Calculated properties

DFT-PBEsol gives ZrNb5CN5 (space group P4mm) (+0.8% uniaxial strain along [001]) a volume of 10.9 Å³ per atom.
DFT-PBEsol gives ordered K0.5Rb0.5SnI3 (space group P4/mmm) a volume of 46.4 Å³ per atom.
PET-OMat-S (machine-learned potential) predicts that the sodium mercury iodide Na2HgI4 (space group I-4) (+1% (001) biaxial strain) has a volume of 46.9 Å³ per atom.
DFT-PBE gives PbCdSSe (space group P4/mmm) a volume of 25.5 Å³ per atom.
DFT (LDA) predicts that ordered AlAs0.5Sb0.5 (space group R3m) (at p = 2 GPa) has a volume of 24.6 Å³ per atom.
DFT-PBEsol gives Mg4Ag3Au (space group Im-3m) (-1.5% biaxial strain in the (001) plane) (remark: doubtful: the k-mesh, or the interpolation on it, may be too coarse) a volume of 17.4 Å³ per atom.
revPBE+D3(BJ) predicts that AuAl intermetallic (space group Pm-3m) has a volume of 15.5 Å³ per atom.
DFT-PBE gives AgCuAu2Sn2 intermetallic (space group Cmcm) (+1.2% (001) biaxial strain) a volume of 20.1 Å³ per atom.
rigid-ion Morse (force field) gives ordered Zr0.5Ti0.5O2 (space group P2/c) a volume of 12.8 Å³ per atom.
DFT-PBE predicts that 6H-SiC (space group P63mc) (+0.5% uniaxial strain along [11-20]) has a volume of 10.5 Å³ per atom. When unstrained SiC (6-layer polytype, P63mc) is measured, the volume is 10.36 Å³/atom (diffraction).
MACE-MPA-0 (machine-learned potential) predicts that CsCl-type PdAl has a volume of 14.4 Å³ per atom.
DFT (LDA) predicts that NiO2 (space group R-3m) (started as C2/m) has a volume of 9.4 Å³ per atom.